Simulation summary

## Cd$_2$Cr$_3$IrS$_8$ (Pmma, no. 51)
DFT-r2SCAN results
net spin moment: 0.0 μ_B/atom

## MnCr$_6$Hf$_4$VO$_{32}$ (Cm, no. 8)
r²SCAN+rVV10 results
density: 4.62 g/cm³
formation energy ΔE$_{cp}$ relative to the most competing phases: 54 meV atom⁻¹
cohesion energy: 5.67 eV atom⁻¹

## Ca$_3$CdO$_4$ (P4/nmm, no. 129)
r²SCAN+rVV10 results
rigidity modulus: 76 GPa
E-modulus: 191 GPa

## Ti$_2$Ge$_2$SbTe (P4/nmm, no. 129)
DFT-r2SCAN results
formation enthalpy: -0.5 eV atom⁻¹

## PbSi$_2$O$_6$ (P$\bar{3}$1m, no. 162)
PBE0 results
calculated energy band gap: 3.6 eV

## MgZnAl$_2$As$_2$Te$_2$ (Pmc2$_1$, no. 26)
DFT-r2SCAN results
bulk modulus B: 56 GPa

## LaIrSi (P213), no spin
DFT-r2SCAN results
formation enthalpy: -1.1 eV atom⁻¹

## Ba2Mg14Pt8Cu21 (R3m)
DFT-r2SCAN results
rigidity modulus: 39 GPa
E-modulus: 99 GPa

## Zn$_3$Ge$_7$P$_6$ (P$\bar{4}$2m, no. 111)
DFT-HSE06 results
calculated energy band gap: 0.8 eV

## NaIrSi$_2$ (Cmcm, no. 63)
DFT-r2SCAN results
net spin moment: 0.0 μ_B/atom

## Zr$_{26}$Ni$_{27}$Sn$_{26}$Sb (F$\bar{4}$3m, no. 216)
DFT-r2SCAN results
average volume per atom: 19 Å³ per atom

## NaLi$_2$Al$_3$Sb$_2$Te$_2$Br$_2$ (P$\bar{4}$m2, no. 115)
DFT-HSE06 results
calculated energy band gap: 2.2 eV

## La2AsF2 (P-3m1)
DFT-r2SCAN results
bulk modulus B: 81 GPa

## K2Se3S22 (C2)
DFT-HSE06 results
calculated energy band gap: 2.4 eV

## NdYBI2Br6 (P1)
DFT-r2SCAN results
remark: 4f moments left out
net spin moment: 0.0 μ_B/atom

## SrLa2Bi3 (P-3m1)
r²SCAN+rVV10 results
rigidity modulus: 16 GPa
E-modulus: 44 GPa

## IrSb2 (Pa-3), (210) surface
r²SCAN+rVV10 results
WF: 4.7 eV

## Ni$_3$Zn$_2$Ge$_4$ (P$\bar{3}$m1, no. 164)
DFT-r2SCAN results
formation enthalpy: -0.1 eV atom⁻¹

## CsNa$_2$P$_{11}$ (R32, no. 155)
DFT-r2SCAN results
density: 2.25 g/cm³
formation energy ΔE$_{cp}$ relative to the most competing phases: 15 meV atom⁻¹
cohesion energy: 3.20 eV atom⁻¹

## ordered AlAs$_{0.25}$P$_{0.75}$ (P6$_3$mc, no. 186)
DFT-r2SCAN results
ε$_{elec}$ from r2SCAN: 7.59

## BaMg$_2$Ga$_2$N$_4$ (P4/m, no. 83), (130) slab
DFT-r2SCAN results
specific surface energy: 1.1 J/m²

## BeGe$_{20}$Si$_{10}$N$_{40}$ (Pm, no. 6), (100) slab
DFT-r2SCAN results
remark: may be polar
specific surface energy: 2.2 J/m²

## Mn3H13P7O17 (P1)
r²SCAN+U+rVV10 results
bulk modulus B: 13 GPa

## Lu$_2$ZnSe$_4$ (P6$_3$mc, no. 186)
DFT-r2SCAN results
density: 6.73 g/cm³
formation energy ΔE$_{cp}$ relative to the most competing phases: 28 meV atom⁻¹
cohesion energy: 4.60 eV atom⁻¹

## A15 Cr$_3$Si
DFT-PBEsol results
formation enthalpy: -0.4 eV atom⁻¹
expt.: formation enthalpy -30 kcal/mol (298 K)

## Sr3Ta2O8 (C2/c), (110) surface
DFT-r2SCAN results
E$_{vac}$ − E$_{VBM}$: 4.7 eV

## Hf$_3$GeO$_8$ (I$\bar{4}$2m, no. 121)
DFT-HSE06 results
calculated smallest direct gap: 6.57 eV
calculated band gap in the presence of spin-orbit coupling: 6.36 eV

## ThCo3 (R-3m)
DFT-r2SCAN results
density: 11.17 g/cm³
formation energy ΔE$_{cp}$ relative to the most competing phases: 52 meV atom⁻¹
cohesion energy: 5.08 eV atom⁻¹
DOS at the Fermi level: 0.70 per eV per atom

## Hf$_2$HgSnB$_3$ (P$\bar{3}$m1, no. 164)
DFT-r2SCAN results
formation enthalpy: -0.7 eV atom⁻¹

## LiBi$_3$O$_3$SIF (P2$_1$/m, no. 11), (016) slab
r²SCAN+rVV10 results
specific surface energy: 0.6 J/m²

## PdAlGe2Ir2Te3 (P21/c), (100) surface, slab: large
the study of adsorption in HSE06 (starting from r²SCAN+rVV10's structures) results
E$_{ads}$ of CO (HSE06): -0.41 eV

## ordered In$_{0.8}$Ga$_{0.2}$As (R3m, no. 160)
HSEsol results
calculated smallest direct gap: 0.35 eV
calculated band gap in the presence of spin-orbit coupling: 0.22 eV
density: 5.65 g/cm³
expt.: In0.8Ga0.2As (alloy, zinc blende, F-43m): band gap 0.52 eV (film, 300 K, photoluminescence)